Calculated properties

Crystal & Symmetry & System & expt. & Functional & Theoretical bandgap [eV] \\
\hline
ordered Cd0.5Zn0.5S0.5Se0.5 & P3m1 & +2% equibiaxial strain in (0001) & Cd0.5Zn0.5S0.5Se0.5 (wurtzite, P63mc): band gap 2.45 eV (film, 300 K, optical transmission) & PBE+U & 1.23 \\
magnesium zinc oxide (MgZn2O3) & Cm & +1% equibiaxial strain in (010) & MgZn2O3 (alloy, P63mc): band gap 3.99 eV (film, optical transmission) & HSE06@PBE & 3.07 \\
scandium niobate & P-4m2 & at a pressure of 3 GPa & ScNbO4 (monoclinic wolframite-type, P2/c) at ambient pressure: band gap 4.8 eV (powder, UV-vis diffuse reflectance) & GW (G0W0 from PBE) & 2.93 \\
Ti2RhAl intermetallic & P4/mmm & - & - & LDA & 0.00 \\